Calculated properties

We ran hybrid DFT (HSE06) on Hf4GaO8 in F-43m, No. 216 and found that its volume is 15 Å³/atom.
When Ti4O5 in I4/m (+1% biaxial strain in the (001) plane) is calculated with SevenNet-0 (machine-learned potential), the volume is 10 Å³/atom.
We ran DFT (PBEsol) on Rh10SnGe5 in Pm, No. 6 (+1.5% biaxial strain in the (001) plane) and found that its volume is 14 Å³/atom.
We ran HSE06+D3 on C16H12O2 in P21/c and found that its volume is 10 Å³/atom. Measurements on it find a volume of 9.81 Å³/atom (100 K, diffraction).
We ran rVV10 on CS2 in P42/mnm and found that its volume is 26 Å³/atom.
We ran r2SCAN+D3(BJ) on Cd2Zn3Se5 in I-4m2, No. 119 (+2.4% biaxial strain in the (001) plane) and found that its volume is 25 Å³/atom.
We ran DFT (r2SCAN) on YRh2GaSn in P4/nmm, No. 129 and found that its volume is 19 Å³/atom.
We ran PET-OMAD-S+D3(BJ) (machine-learned potential) on C10H10O2S2 in C2/c, No. 15 and found that its volume is 10 Å³/atom. As measured, it has a volume of 10.54 Å³/atom (153 K, diffraction).
We ran AM05 on Ba2ZnF6 in I4/mmm, No. 139 (-3% biaxial strain in the (110) plane) and found that its volume is 14 Å³/atom.
We ran r2SCAN+rVV10 on In2ZrI6 in P-31m, No. 162 (at 3 GPa) and found that its volume is 36 Å³/atom.
When V10MnCuSi4 in I-42m, No. 121 (at 10 GPa) is calculated with DFT (PBEsol), the volume is 12 Å³/atom.
When ScNbRuIn in P4mm, No. 99 is calculated with PET-OMat-S (machine-learned potential), the volume is 19 Å³/atom.
When C25H23NSe in C2 is calculated with rVV10, the volume is 9 Å³/atom.
When Ba2TiSnO6 in P4/mmm, No. 123 (+0.75% uniaxial strain along [001]) is calculated with DFT (PBEsol), the volume is 13 Å³/atom.
We ran mBEEF on NbWMn2 in Fm-3m and found that its volume is 13 Å³/atom.
When GaAl2P3 in Cc, No. 9 (-1% uniaxial strain along [100]) is calculated with hybrid DFT (HSE06), the volume is 20 Å³/atom.
When Sb2Te3 in I4_1md, No. 109 is calculated with DFT (PBEsol), the volume is 34 Å³/atom. Experiment gives Sb2Te3 (R-3m) a volume of 31.97 Å³/atom (302 K, diffraction).
We ran DFT-LDA on Ba6MgPbO2 in Fm-3m, No. 225 and found that its volume is 31 Å³/atom.
When Sb2S2Se in R3m, No. 160 is calculated with HSE06+D3(BJ), the volume is 24 Å³/atom.
We ran CHGNet 0.3.0 (machine-learned potential) on reidite (ZrSiO4) in I41/a (at 8 GPa) and found that its volume is 10 Å³/atom. In experiments on ZrSiO4 (I41/a) at ambient pressure, the volume is 10.09 Å³/atom (diffraction).
When Ta5Ga3 in I4/mcm, No. 140 (+0.8% biaxial strain in the (110) plane) is calculated with DFT (r2SCAN), the volume is 17 Å³/atom.
We ran PET-OMat-S (machine-learned potential) on Ba2Sb3AsP2 in P1, No. 1 and found that its volume is 32 Å³/atom.
We ran HSE06+D3 on KSbI4 in C2/m, No. 12 and found that its volume is 44 Å³/atom.
We ran hybrid DFT (HSE06) on Ba2Na2Te2Se in C2/m, No. 12 and found that its volume is 38 Å³/atom.
When InBN2 in P-6m2, No. 187 is calculated with rev-vdW-DF2, the volume is 15 Å³/atom.
When AgCd in Pm-3m, No. 221 is calculated with DFT (r2SCAN), the volume is 19 Å³/atom. In experiments on AgCd (Pm-3m), the volume is 18.46 Å³/atom (diffraction).
We ran mBEEF on hexagonal YSi2 (-2% uniaxial strain along [0001]) and found that its volume is 19 Å³/atom. When unstrained YSi2 (P6/mmm) is measured, the volume is 17.71 Å³/atom (diffraction).
When MnNi5Ga6 in Immm is calculated with DFT (r2SCAN) (remark: not the ground state; doubtful: it relaxed to a cell whose proportions differ from the given one's by over 8%), the volume is 12 Å³/atom.
We ran hybrid DFT (HSE06) on Ag3Cd2AsO6 in C2/m and found that its volume is 14 Å³/atom.
When Bi2AlS4I in C2/m (-2% biaxial strain in the (001) plane) is calculated with DFT (PBEsol), the volume is 25 Å³/atom.
We ran PBEsol+SOC on UFe3B2 in P6/mmm, No. 191 (+3% biaxial strain in the (0001) plane) and found that its volume is 11 Å³/atom. Measurements on unstrained UFe3B2 (P6/mmm) find a volume of 11.04 Å³/atom (diffraction).
We ran DFT (r2SCAN) on BaTa4C6 in P4/mmm (-1% uniaxial strain along [110]) and found that its volume is 15 Å³/atom.